First-principles data

[PBEsol] Pd2Te3 (R-3c, No. 167), Te-site S, 1 out of 18: lattice parameter along the a axis = 7.067 Å, c lattice constant = 16.15 Å, average bond length at the dopant site (4 nearest neighbors) = 2.499 Å, relative change in volume per atom = -1.442 %
[r2SCAN] Hg2ZnS2Se (Cm, No. 8): lattice parameter along the a axis = 13.62 Å, b-axis lattice constant = 4.091 Å, c lattice constant = 11.81 Å
[r2SCAN] L12 NbRu3 (Pm-3m), Si substituting for Ru, 1 in 24: lattice parameter along the a axis = 3.868 Å, average bond length at the dopant site (12 nearest neighbors) = 2.742 Å, relative change in volume per atom = -0.272 %
[r2SCAN] Hf3Si2 (P4/mbm), In substituting for Si, 1 in 12: lattice parameter along the a axis = 7.074 Å, c lattice constant = 3.646 Å, average bond length at the dopant site (9 nearest neighbors) = 2.838 Å, relative change in volume per atom = 1.739 %
[r2SCAN] Mg2Ag2In (P4/mbm, No. 127): lattice parameter along the a axis = 7.564 Å, c lattice constant = 3.454 Å
[PBEsol] FeCoGa (I4mm): lattice parameter along the a axis = 2.840 Å, c lattice constant = 8.579 Å, density = 8.855 g/cm^3, mean nearest-neighbour (NN) spacing = 2.433 Å, minimum nearest-neighbour distance = 2.412 Å
[r2SCAN] CaCd2 (P63/mmc), W substituting for Ca, 1 in 12: lattice parameter along the a axis = 5.930 Å, c lattice constant = 9.552 Å, average bond length at the dopant site (16 nearest neighbors) = 3.404 Å, relative change in volume per atom = -2.615 %
[r2SCAN] SrBi2O6 (P-31m, No. 162): lattice parameter along the a axis = 5.586 Å, c lattice constant = 5.368 Å, density = 6.888 g/cm^3, mean nearest-neighbour (NN) spacing = 2.168 Å, minimum nearest-neighbour distance = 2.118 Å; vs experiment: a = 5.541, c = 5.34 Å (diffraction)
[r2SCAN] CuBS2 (I-42d), Au substituting for B, 1 in 8: lattice parameter along the a axis = 5.014 Å, c lattice constant = 9.397 Å, average bond length at the dopant site (4 nearest neighbors) = 2.366 Å, relative change in volume per atom = 5.027 %
[r2SCAN] TiPd4Au3 (I4/mmm): lattice parameter along the a axis = 4.035 Å, c lattice constant = 15.57 Å
[r2SCAN] MoN (P3m1, No. 156), N-site As, 1 out of 18: lattice parameter along the a axis = 2.905 Å, c lattice constant = 2.866 Å, average bond length at the dopant site (6 nearest neighbors) = 2.396 Å, relative change in volume per atom = 3.935 %
[r2SCAN] Ta5Zn (P2/m, No. 10): lattice parameter along the a axis = 4.478 Å, b-axis lattice constant = 3.458 Å, c lattice constant = 7.101 Å, density = 15.44 g/cm^3, mean nearest-neighbour (NN) spacing = 2.806 Å, average distance from Zn to its 14 nearest neighbors = 3.003 Å
[r2SCAN] TaW3GeSi7 (P4mm, No. 99), W-site Nb (next to 10 Si), with 16.7% niobium: lattice parameter along the a axis = 4.593 Å, c lattice constant = 7.974 Å, average bond length at the dopant site (10 nearest neighbors) = 2.676 Å, relative change in volume per atom = 1.108 %
[r2SCAN] Mg2Au (Pnma): lattice parameter along the a axis = 6.021 Å, b-axis lattice constant = 4.466 Å, c lattice constant = 8.443 Å; vs experiment: a = 6.114, b = 4.52, c = 8.256 Å (diffraction, on the paper's own axes)
[r2SCAN] SnGe8Si (R3m, No. 160): lattice parameter along the a axis = 4.059 Å, c lattice constant = 49.82 Å
[PBEsol] Y2ScAlN4 (C2/m, No. 12): lattice parameter along the a axis = 10.68 Å, b-axis lattice constant = 3.236 Å, c lattice constant = 5.662 Å, density = 5.259 g/cm^3, mean nearest-neighbour (NN) spacing = 2.241 Å, conventional unit cell angle β = 99.32 °
[PBEsol] Ca2Pt4ZnSn3 (C222, No. 21), Sn-site Al (4-fold site), 1 out of 9: lattice parameter along the a axis = 5.912 Å, b-axis lattice constant = 5.937 Å, c lattice constant = 11.60 Å, average bond length at the dopant site (4 nearest neighbors) = 2.504 Å
[r2SCAN] TiWNi2Si2 (P21/m, No. 11), Ni-site Mn (site 2 of 2), 1 out of 8: lattice parameter along the a axis = 6.107 Å, b-axis lattice constant = 3.600 Å, c lattice constant = 6.949 Å, average bond length at the dopant site (4 nearest neighbors) = 2.300 Å, relative change in volume per atom = 0.112 %
[r2SCAN+D3(BJ)] TiMo3S5Se3 (Cm, No. 8), Mo-site In (site 3 of 3), 1 out of 6: lattice parameter along the a axis = 25.64 Å, b-axis lattice constant = 3.305 Å, c lattice constant = 5.736 Å, average bond length at the dopant site (6 nearest neighbors) = 2.611 Å, relative change in volume per atom = 3.748 %
[r2SCAN] LaRh2Cu4 (I4/mmm, No. 139): lattice parameter along the a axis = 6.389 Å, c lattice constant = 5.194 Å
[r2SCAN] LaRh4Sn6 (I-42m, No. 121): lattice parameter along the a axis = 7.012 Å, c lattice constant = 9.653 Å
[r2SCAN] Mg14NbGa (P-6m2, No. 187): lattice parameter along the a axis = 6.249 Å, c lattice constant = 9.985 Å
[PBEsol] Mg2Co2Ge (C2/m, No. 12), Ge-site Si, 1 out of 6: lattice parameter along the a axis = 8.289 Å, b-axis lattice constant = 8.286 Å, c lattice constant = 4.196 Å, average bond length at the dopant site (4 nearest neighbors) = 2.210 Å, relative change in volume per atom = -0.684 %
[r2SCAN] enargite-type Cu3PS4, P-site Fe, 1 out of 4: lattice parameter along the a axis = 7.250 Å, b-axis lattice constant = 6.279 Å, c lattice constant = 6.066 Å, average bond length at the dopant site (4 nearest neighbors) = 2.210 Å, relative change in volume per atom = 0.879 %